{"compound": "trigonal As2 Ga3 P1", "space_group": "P3m1, trigonal", "system": "V_{Ga}⁰ defect (site 4 of 6), pure-element reservoirs, 36-atom supercell", "method": "r2SCAN", "remark": "doubtful: a missing or small moment may come from starting with too little spin, or none", "defect formation energy [eV]": 3.58}
{"compound": "orthorhombic intermetallic CaLa3Pt2", "space_group": "Pmc21, orthorhombic", "system": "(110) face, 4.3 Å thick film", "method": "HSE06", "theoretical VBM–CBM gap [eV]": 0.00}
{"compound": "tetragonal intermetallic Ta4PtNi", "space_group": "P4/mcc, tetragonal", "system": "(101) face, 7.8 Å thick film", "method": "r2SCAN", "DOS within ~0.2 eV of E_F [states/eV per atom]": 0.865}
{"compound": "cubic potassium barium antimonide KBaSb", "space_group": "F-43m, cubic", "system": "(110) face, 8.6 Å thick film", "method": "PBEsol", "ionization potential (IP) [eV]": 3.02}
{"compound": "trigonal intermetallic Fe2Co", "space_group": "P-3m1, trigonal", "system": "(10-10) face, 3.4 Å thick film", "method": "PBEsol", "average nearest-neighbor distance [Å]": 2.260, "film thickness (nucleus to nucleus) [Å]": 2.326, "min. internuclear distance [Å]": 2.180}
{"compound": "trigonal Cd2 Se1 Te3 Zn2", "space_group": "P3m1, trigonal", "system": "Bi_{Te} defect (site 2 of 3), sublattice concentration 1/12", "method": "PBEsol", "remark": "doubtful: the moment doesn't fit the electron count, so bands are partly filled on this k-mesh", "total spin moment m_s of the cell [Bohr magnetons]": 0.667, "maximum atom-resolved spin moment [Bohr magnetons]": 0.145}
{"compound": "Fe3Ge", "space_group": "Pm-3m", "experiment": "Fe3Ge (P63/mmc): volume = 12.21 Å³/atom (diffraction)", "method": "r2SCAN-L", "cell volume per atom [Å³/atom]": 12.1}
{"compound": "cubic lithium barium ruthenium oxide LiBa2RuO6", "space_group": "Fm-3m, cubic", "system": "(110) face, 11.3 Å thick film", "method": "HSE06", "remark": "doubtful", "theoretical VBM–CBM gap [eV]": 0.40}
{"compound": "tetragonal Fe2B", "space_group": "I4/mcm, tetragonal", "experiment": "ordered moment = 1.9 μB (tetragonal CuAl2-type, for Fe)", "method": "LDA", "DOS within ~0.4 eV of E_F [states/eV per atom]": 0.990, "spin polarisation of the electronic states near the Fermi level [%]": -4.93, "maximum atom-resolved spin moment [Bohr magnetons]": 1.658}
{"compound": "orthorhombic intermetallic Hf5TaRu6", "space_group": "Immm, orthorhombic", "system": "Hf_{Ru}⁰ defect (next to 6 Hf, 6 Ru and 2 Ta), pure-element reservoirs, 24-atom supercell", "method": "HSE06", "remark": "doubtful: it includes the strain energy of another functional's geometry", "defect formation energy [eV]": 3.28}
{"compound": "orthorhombic Cu2GeSe3", "system": "As_{Se} defect (next to 3 Cu and 1 Ge), sublattice concentration 1/15", "method": "HSE06", "remark": "doubtful: it includes the strain energy of another functional's geometry", "ΔE_sub [eV]": 1.33}
{"compound": "In7P2Sb5", "space_group": "Cm", "system": "neutral P vacancy (site 1 of 2), 42-atom cell, from the pure elements", "method": "PET-OMat-S (machine-learned potential)", "defect formation energy [eV]": 1.78}